DFT results

| Formula | Space group | Case | expt. | Functional | Remark | Result |
|---|---|---|---|---|---|---|
| CdPb3Se2Te2 | R3m | - | - | r2SCAN meta-GGA | - | mean atomic volume 30.3 A^3/atom |
| ordered Mg0.2Cd0.4Hg0.4Se | I-4m2 | -0.8% biaxial strain in the (001) plane | - | revM11 | doubtful: the k-mesh, or the interpolation on it, may be too coarse | calculated minimum direct band gap 6.298 eV |
| BaLa2O4 | Cmcm | +0.75% uniaxial strain along [100] | - | r2SCAN0 | - | calculated minimum direct band gap 5.111 eV |
| RuFe2ZnC | P4/mmm | at 15 GPa | - | DFT (PBEsol) | - | volume change -5.844 % |
| Ga4BN2As3 | R3m | - | - | MS-PBEl | doubtful: it includes the strain energy of another functional's geometry | formation energy per atom 0.33 eV/atom |
| silicon tetrachloride (SiCl4) | I-43m | at 1.5 GPa | - | DFT-LDA | - | directional harmonic mean hole mass ⟨1/mh*⟩⁻¹ 1.333 m_0 |
| β-MnO2 | P42/mnm | - | ordered moment = 2.34 μB (for Mn) | DFT-LDA | - | mean density of states in a window of roughly ±0.2 eV centred on EF 0.375 states/eV per atom; largest on-site spin moment 2.283 μ_B |
| CoZn3 | I4/mmm | - | - | DFT-LDA | - | mean density of states in a window of roughly ±0.2 eV centred on EF 0.510 states/eV per atom; Fermi-surface average of vF 4.018 10⁵ m/s |